Benchmark for Zn2(SeO3)Cl2 (Pccn)

Density: lab: 3.64 g/cm³ (α, orthorhombic, X-ray density) | calculated: r²SCAN+D4 3.74 g/cm³; r²SCAN+rVV10 3.78 g/cm³
Volume: lab: 18.69 Å³/atom (diffraction) | calculated: r²SCAN+D4 18.25 Å³/atom; r²SCAN+rVV10 18.04 Å³/atom